orthorhombic niobium oxynitride (NbON) in No. 29 was studied in HSE06 hybrid DFT, where its calculated min. direct gap equals 2.35 eV. Experimentally, NbON (P21/c) has a band gap of 2.1 eV (film).
Within HSEsol, wurtzite beryllium telluride in No. 186 is found to have a calculated min. direct gap of 3.56 eV, a calculated fundamental gap including spin–orbit effects of 2.46 eV, a crystal density of 5.18 g cm⁻³ and an energy relative to the most stable decomposition products of 5 meV per atom. When BeTe (F-43m) is measured, the smallest direct gap is 4.2 eV, the band gap is 2.8 eV (indirect) and the density is 5.09 g/cm³.
hexagonal LaO6Ta3 in No. 182 was studied in HSE06 hybrid DFT, where its calculated min. direct gap equals 2.46 eV.
rhombohedral HfSSe in No. 160 was studied in HSE06+D3, where its calculated min. direct gap equals 2.36 eV, its crystal density equals 6.95 g cm⁻³ and its energy relative to the most stable decomposition products equals 14 meV per atom.
Within HSEsol, tetragonal IK3O2 in No. 123 is found to have a calculated min. direct gap of 3.21 eV, a crystal density of 2.88 g cm⁻³ and an energy relative to the most stable decomposition products of 68 meV per atom.
Within r2SCANh, triclinic MnNi5O12Ti2 in No. 1 is found to have a calculated min. direct gap of 2.01 eV, a crystal density of 5.53 g cm⁻³ and an energy relative to the most stable decomposition products of 33 meV per atom.
tetragonal O4Sn2Ti in No. 135 was studied in HSE06 hybrid DFT, where its calculated min. direct gap equals 1.99 eV and its calculated fundamental gap including spin–orbit effects equals 1.95 eV. In the lab, O4Sn2Ti (P42/mbc) shows a band gap of 1.5 eV (powder, surface photovoltage spectroscopy).
Within HSE06 hybrid DFT, OsBeGe in Fdd2 is found to have a calculated min. direct gap of 1.59 eV and a calculated fundamental gap including spin–orbit effects of 1.40 eV.
thortveitite (Sc2Si2O7) in C2/m was studied in HSE06 hybrid DFT, where its calculated min. direct gap equals 6.62 eV.
monoclinic Cs3Sb2Tl in No. 12 was studied in r2SCAN meta-GGA, where its calculated min. direct gap equals 0.88 eV.
tetragonal Al2CdP4Si in No. 121 was studied in HSE06 hybrid DFT, where its calculated min. direct gap equals 2.33 eV and its calculated fundamental gap including spin–orbit effects equals 2.31 eV.
hexagonal O3SbTl in No. 182 was studied in HSE06 hybrid DFT, where its calculated min. direct gap equals 3.26 eV.